DFT results

We ran PBE0@PBE on a sheet of Sb4SeTe5 (Cm) (2 layers) and found that its calculated direct gap E_g,dir is 1.040 eV.
We ran rev-vdW-DF2 on a freestanding sheet of cadmium(II) chloride (CdCl2) (R-3m) (N = 4 layers) and found that its cleaving energy is 0.20 J m-2.
We ran MACE-MPA-0 (machine-learned potential) on a neutral Si-on-Ge antisite in GeSi5 (P2/m) (24-atom cell, Si-rich) and found that its E_form is 0.00 eV.
We ran HSE on ordered InP0.5As0.5 (11-20) (R3m) (4.3 Å thick) and found that its calculated direct gap E_g,dir is 2.348 eV.
We ran AM05 on AsSe5TiTl (P-1) and found that its formation energy from the elements is -0.50 eV atom⁻¹.
When CeS2Ti (11-20) (R-3m) (5.6 Å thick) is calculated with GGA-PBEsol, the mean density of states in a window of roughly ±0.2 eV centred on E_F is 2.226 states/eV per atom.
When NaCl-type magnesium selenide (001) (10.9 Å thick) is calculated with GGA-PBE (remark: doubtful: it includes the strain energy of another functional's geometry), the E_surf is 0.36 J m-2.
When the (111) facet of cobalt (Co) (Fm-3m) (10.2 Å thick) is calculated with GGA-PBE, the WF is 5.03 eV. When Co (fcc, Fm-3m) is measured, the work function is 5 eV.
We ran optB88-vdW on an In-on-Sn substitution in SnTe4W (P-6m2) (substitution level 1/4) (remark: doubtful: it includes the strain energy of another functional's geometry) and found that its substitution energy is -0.18 eV.
When the (010) facet of aluminium tantalate (AlTaO4) (Pbcn) (5.6 Å thick) is calculated with GGA-PBEsol, the valence band maximum below the vacuum level is 7.56 eV.
When AsGa5NP3 (100) (Imm2) (7.5 Å thick) is calculated with r2SCAN0, the valence band maximum below the vacuum level is 5.90 eV.
We ran GGA-PBEsol on Cd2Mg2SSe3 (Cm) and found that its bulk elastic modulus is 52 GPa.
We ran GGA-PBEsol on a vanadium-on-Sc substitution in NiAs-type scandium monotelluride (+1% (0001) epitaxial strain, dopant fraction 1/18) and found that its substitution energy is 2.32 eV.
We ran MACE-MPA-0 (machine-learned potential) on a Te-on-S substitution in ordered NiSe0.5S0.5 (P3m1) (substitution level 1/9) and found that its substitution energy is 0.33 eV.
We ran PET-OMat-S+D3(BJ) (machine-learned potential) on a neutral Zr vacancy defect in Ba2O6TiZr (Fm-3m) (relative to the pure elements, supercell of 40 atoms) and found that its E_form is 15.09 eV.
We ran SevenNet-l3i5 (machine-learned potential) on an As-on-Si substitution (site 1 of 4) in Si4TaTi (C2) (substitution level 1/20) and found that its substitution energy is 0.40 eV.
We ran GGA-PBE on a Pb-on-Bi substitution in bismuth selenoiodide (BiSeI) (Pnma) (substitution level 1/8) (remark: doubtful: the moment doesn't fit the electron count, so bands are partly filled on this k-mesh) and found that its calculated widest band gap in the vicinity of the Fermi level is 1.435 eV and its calculated highest occupied to lowest unoccupied eigenvalue gap is 0.000 eV. Measurements on undoped BiSeI (SbSI type, Pnma) find a band gap of 1.32 eV.
When a freestanding sheet of HfSe6Zr2 (R-3) (1-layer) is calculated with PBE+D3(BJ), the valence band maximum below the vacuum level is 5.50 eV.
We ran DFT-LDA on CuMnZn2 (110) (P4/mmm) (3.8 Å thick) (remark: doubtful: it includes the strain energy of another functional's geometry) and found that its E_surf is 2.25 J m-2.
When AlInO3 (Imma) is calculated with GGA-PBE, the formation energy from the elements is -2.16 eV atom⁻¹.
We ran r²SCAN on a film, in (111) orientation, of indium (In) (about 9 Å thick, with antimony in place of the outermost indium) (remark: doubtful) and found that its density of states at the Fermi energy is 0.329 states/eV per atom.
We ran HSE on a freestanding sheet of α-germanium monoselenide (Pnma) (1-layer) and found that its calculated band gap is 1.59 eV. Experiment gives GeSe (Pnma) a band gap of 1.26 eV (nanostructure, 4 layers, diffuse reflectance).
We ran GGA-PBE on neutral interstitial C in C5HfMo2Ta2 (C2/m) (30-atom simulation cell) and found that its mean density of states in a window of roughly ±0.4 eV centred on E_F is 0.363 states/eV per atom.
We ran DFT-LDA on a neutral N vacancy defect (next to 5 Sc and 1 Y) in N6Sc5Y (C2/m) (relative to the pure elements, supercell of 36 atoms) and found that its E_form is 3.75 eV.